{"compound": "tsumoite (BiTe)", "method": "optB86b-vdW", "formation energy [eV per atom]": -0.19, "expt.": "formation enthalpy = -34 kJ/mol (298 K, EMF of concentration cells)"}
{"compound": "ZnTiNb₂O₈", "space_group": "#3", "method": "r2SCAN+rVV10", "formation energy [eV per atom]": -2.85}
{"compound": "Zr₅C₄", "space_group": "#2", "method": "r2SCAN meta-GGA", "formation energy [eV per atom]": -0.96}
{"compound": "Hg3BeS4", "space_group": "I-42m", "method": "r2SCAN+rVV10", "formation energy [eV per atom]": -0.44}
{"compound": "Sc2(SO4)(SeO3)2", "space_group": "P21/c", "system": "no spin", "method": "r2SCAN+rVV10", "formation energy [eV per atom]": -2.11}
{"compound": "ScTi3", "space_group": "P63/mmc", "method": "r2SCAN meta-GGA", "formation energy [eV per atom]": 0.07}
{"compound": "CaAg₆Ge₂", "space_group": "#123", "method": "r2SCAN+rVV10", "formation energy [eV per atom]": -0.15}
{"compound": "LuTiSbO6", "space_group": "P312", "method": "r2SCAN meta-GGA", "formation energy [eV per atom]": -2.81}
{"compound": "Fe₂Rh₅Ge", "space_group": "#123", "method": "r2SCAN meta-GGA", "formation energy [eV per atom]": -0.21}
{"compound": "SrZn₂O₃", "space_group": "#36", "method": "r2SCAN0", "formation energy [eV per atom]": -2.11}
{"compound": "Ca2La2In2N", "space_group": "I4/mmm", "method": "HSE06 hybrid DFT", "formation energy [eV per atom]": -0.61}
{"compound": "ZnGaAlO₄", "space_group": "#74", "method": "r2SCAN meta-GGA", "formation energy [eV per atom]": -2.44}
{"compound": "RaSrCu₂O₄", "space_group": "#123", "method": "r2SCAN+U", "formation energy [eV per atom]": -1.84}
{"compound": "Sc2ZrAg", "space_group": "Fm-3m", "method": "r2SCAN meta-GGA", "formation energy [eV per atom]": 0.05}
{"compound": "CeOs2Si2", "space_group": "I4/mmm", "method": "DFT (PBEsol)", "formation energy [eV per atom]": -0.70}
{"compound": "Ba₃Ge₂B₆O₁₆", "space_group": "#2", "method": "r2SCAN+rVV10", "formation energy [eV per atom]": -2.74}
{"compound": "MgGa₂SiN₄", "space_group": "#121", "method": "r2SCAN meta-GGA", "formation energy [eV per atom]": -0.97}
{"compound": "PtGaSn", "space_group": "#216", "method": "r2SCAN meta-GGA", "formation energy [eV per atom]": -0.54}
{"compound": "Na₂CrO₄", "space_group": "#63", "method": "r2SCAN meta-GGA", "formation energy [eV per atom]": -2.06, "expt.": "formation enthalpy = -1342.2 kJ/mol, or -1.9873 eV/atom (298 K)"}
{"compound": "Sc₅Sb₄S", "space_group": "#139", "method": "r2SCAN meta-GGA", "formation energy [eV per atom]": -1.27}
{"compound": "LiCrTiO₄", "space_group": "#95", "method": "r2SCAN+U", "formation energy [eV per atom]": -2.80}
{"compound": "Y₃HfN₄", "space_group": "#65", "method": "r2SCAN meta-GGA", "formation energy [eV per atom]": -1.98}
{"compound": "Ce5Ga2Ge", "space_group": "I4/mcm", "method": "r2SCAN meta-GGA", "formation energy [eV per atom]": -0.58}
{"compound": "Y₂Se", "space_group": "#63", "method": "r2SCAN meta-GGA", "formation energy [eV per atom]": -1.33}